DFT results

With PBE0@PBE, we obtain for the (010) surface of monoclinic hafnium(IV) oxide (7.8 Å thick layer) an ionization potential of 5.4 eV.

With SevenNet-l3i5 (machine-learned potential), we obtain for ordered Mg0.2Zn0.8O (space group R3m, no. 160) a formation energy of -1.7 eV atom⁻¹.

Calculations on neutral Nb_Ti in TiNbCo4 (space group F-43m, no. 216) (pure-element reservoirs, 24-atom supercell) with GGA-PBE (remark: doubtful: it includes the strain energy of another functional's geometry) yield an energy of formation of 0.6 eV.

With r²SCAN, we obtain for the (010) surface of sodium sulfhydrate (NaHS) (space group P21/m, no. 11) (9.0 Å thick layer) a geometric slab thickness excluding atomic radii of 7.706 angstrom and a min. internuclear distance of 1.344 angstrom.

With GGA-PBEsol, we obtain for ordered In0.5Ga0.25Al0.25As0.25P0.75 (space group Cm, no. 8) a crystal density of 4.400 g/cm³, a mean NN distance of 2.417 angstrom, a unit-cell edge length a of 13.39 angstrom, a lattice parameter b of 4.041 angstrom, a cell parameter along the c axis of 6.997 angstrom and a β (conventional cell) of 99.84 deg.

With DFT-LDA, we obtain for the (11-20) surface of ordered Cd0.5Zn0.5Se (space group P3m1, no. 156) (4.1 Å thick layer) an EA of 3.6 eV.

Calculations on the (110) surface of manganous sulfide (MnS) (space group Fm-3m, no. 225) (5.1 Å thick layer) with GGA-PBEsol yield a net spin moment of 1.7 μB/atom.

With GGA-PBEsol, we obtain for the (100) surface of Ni3Fe (space group Pmmn, no. 59) (4.0 Å thick layer) a surface energy γ of 2.3 J/m2.

With DFT-LDA, we obtain for the (10-10) surface of HfZr2N3 (space group P-3m1, no. 164) (11.1 Å thick layer) a N(E) within ~0.2 eV of EF of 0.368 states/eV per atom.

Calculations on WMo2C3 (space group P-6m2) with GGA-PBE yield a N(E) within ~0.2 eV of EF of 0.183 states/eV per atom.

With r²SCAN, we obtain for the (100) surface of ordered Mg0.2Hg0.6Zn0.2Te (space group Imm2, no. 44) (4.5 Å thick layer) an ionization potential of 5.4 eV.

With GGA-PBEsol, we obtain for FeB-type YNi a N(E) within ~0.2 eV of EF of 0.742 states/eV per atom.

With GGA-PBEsol, we obtain for Hf_Zr in ZrWC2 (space group P-6m2, no. 187) (with 11.1% hafnium) a unit-cell edge length a of 3.037 angstrom, a cell parameter along the c axis of 5.777 angstrom, an average distance from the dopant site to its 6 nearest neighbors of 2.345 angstrom and a per-atom volume change ΔV/V0 of -0.180 %.

With vdW-DF-C09, we obtain for C_N in trigermanium tetranitride (Ge3N4) (space group I-43d, no. 220) (with 12.5% carbon) (remark: doubtful) a total spin magnetic moment of the cell of 0.000 μB and a largest local magnetic moment (spin contribution) of 0.000 μB.

Calculations on Nb substituting for Ta (site 1 of 2) in TaSiC2 (space group P3m1) (1 in 8) with GGA-PBE yield a substitution energy E_sub of 0.0 eV.

Calculations on Sn_Al in ScAlIn2O6 (space group R3, no. 146) (1 out of 4) with SevenNet-0 (machine-learned potential) yield a substitution energy E_sub of 3.6 eV.

Calculations on Ta4SiC3 (space group Pm-3m) with GGA-PBEsol (remark: doubtful: it includes the strain energy of another functional's geometry) yield a mixing enthalpy with respect to Fm-3m TaC and Fm-3m TaSi of 373.6 meV atom⁻¹.

Calculations on La2PbSnO6 (space group R-3, no. 148) with PBE0@PBE yield a calculated widest band gap in the vicinity of the Fermi level of 4.468 eV and a calculated energy gap between occupied and unoccupied states of 4.468 eV.

Calculations on MgO (space group Fm-3m) with PW91 yield an atomic volume of 10 A^3/atom. When it is measured, the volume is 9.34 Å³/atom (296 K, diffraction).

Calculations on RuIr (space group P-6m2, no. 187) with GGA-PBE yield an atomic volume of 14 A^3/atom.

With DFT-LDA, we obtain for the (11-20) surface of CuPt-ordered InAlP2 (space group R3m) (8.0 Å film) an ionization potential of 5.6 eV.

Calculations on neutral Kr_i in ordered Ge0.625Si0.375 (space group P3m1, no. 156) (32-atom host supercell) with HSE06@PBE (remark: doubtful) yield a calculated widest band gap in the vicinity of the Fermi level of 0.345 eV and a calculated energy gap between occupied and unoccupied states of 0.345 eV.

Calculations on the (110) surface of zinc-blende copper monochloride (space group F-43m, no. 216) (5.6 Å thick layer) with GGA-PBEsol yield a calculated bandgap of 1.4 eV. Experimentally, bulk CuCl (F-43m) has a band gap of 3.3 eV (approximate).

With GGA-PBEsol, we obtain for the (100) surface of ordered ZnS0.8Te0.2 (space group I-4m2, no. 119) (7.8 Å thick layer) an ionization potential of 5.0 eV.